According to r2SCAN, NaLiMnS2 in P3m1, no. 156 has a cell volume per atom of 18.9 A^3/atom.

At the PBE level, Hf2Zr3Au3B in P6_3/mcm, no. 193 shows a cell volume per atom of 18.9 A^3/atom.

At the r2SCAN+rVV10 level, Mn3O4(OH)4 in P1, no. 1 shows a cell volume per atom of 7.6 A^3/atom.

According to r2SCAN, Sc3MgNi2Si4 in Cm has a cell volume per atom of 16.0 A^3/atom.

At the r2SCAN level, Ho3Pd4Ge4 in Immm shows a cell volume per atom of 18.4 A^3/atom. Experimentally, it has a volume of 17.97 Å³/atom (diffraction).

According to r2SCAN, Na2MgRuH6 in Fm-3m, no. 225 has a cell volume per atom of 9.6 A^3/atom.

According to r2SCAN, PtAu2Zn2 in I4/mmm, no. 139 (spin-restricted) has a cell volume per atom of 15.4 A^3/atom.

At the r2SCAN level, CaNiSn in P4/nmm, no. 129 shows a cell volume per atom of 22.4 A^3/atom.